DFT results

PET-OMAD-S (machine-learned potential) predicts that In2PSb in #156 has a cell volume per atom of 30 Å^3/atom.

PET-OMat-S (machine-learned potential) gives Cr2WB3 in #38 (remark: without LO-TO splitting) an ω_max(Γ) of 856 1/cm.

PBEsol predicts that TiZrMo2N4 in #25 (at the lattice parameters of Cr2ZrTiN4) has an electronic density of states near the Fermi level (within about 0.2 eV) of 0.549 states/eV per atom.

PBEsol gives PbGeSeS3 in P1 (on the lattice of SnGeSeS3) a m_e* of 0.20 m_0.

PBEsol gives Sn3Ge3N8 in #6 a length of lattice vector a of 8.282 Å, a lattice constant b of 3.246 Å, a unit-cell edge length c of 8.461 Å, a density ρ of 5.710 g/cc, an average nearest-neighbor distance ⟨d_NN⟩ of 1.902 Å and an interaxial angle β in the conventional cell of 118.7 °.

PBEsol predicts that Na4HgSb2 in R-3m has a harmonic mean of the directional hole effective masses of 0.499 m_0.

r²SCAN+rVV10 gives AlV3C2 in #194 (remark: doubtful: it includes the strain energy of another functional's geometry) a ΔE_f of -0.6 eV per atom.

r2SCAN predicts that TlY2P3 in #187 has an electronic density of states near the Fermi level (within about 0.2 eV) of 0.252 states/eV per atom.

CHGNet 0.3.0 (machine-learned potential) gives MoNbC2 in #25 (+1% (001) biaxial strain, out-of-plane dimension fixed) an energy difference ΔE with respect to the unstrained lattice of 3.335 meV per atom and a mean in-plane stress σ_∥ (positive = tensile) of 5.402 GPa.

PBEsol gives iron monoboride in #62 (ferromagnetic) a cell volume per atom of 8 Å^3/atom. In the lab, FeB (Pnma) shows a volume of 8.23 Å³/atom (300 K, diffraction).

PBE gives fcc titanium a cell volume per atom of 17 Å^3/atom. Experiment gives Ti (P63/mmc) a volume of 17.66 Å³/atom (diffraction).

r2SCAN predicts that InGa2Al2P5 in Cm (on the lattice of InGa2Al2As5) has a harmonic mean of the directional hole effective masses of 0.254 m_0.

r2SCAN gives TiPt2CoSi4 in Pm (+1.5% uniaxial strain along [010], other dimensions held) an electronic density of states near the Fermi level (within about 0.2 eV) of 0.289 states/eV per atom.

PBE predicts that GeSi8C in #44 (+3.38% [010]/[100] shear strain) has an average nearest-neighbor distance ⟨d_NN⟩ of 2.265 Å, a min. C–1NN distance of 2.102 Å and a longest C bond length in the first coordination shell of 2.105 Å.

optB88-vdW predicts that a 2D sheet of ReMoS4 (biaxial in-plane strain ε = +1.6%) has a theoretical electronic band gap of 0.0 eV.

PBEsol predicts that a 2D sheet of TiSSe (at the lattice parameters of MoSSe) has an electronic density of states near the Fermi level (within about 0.2 eV) of 0.320 states/eV per atom.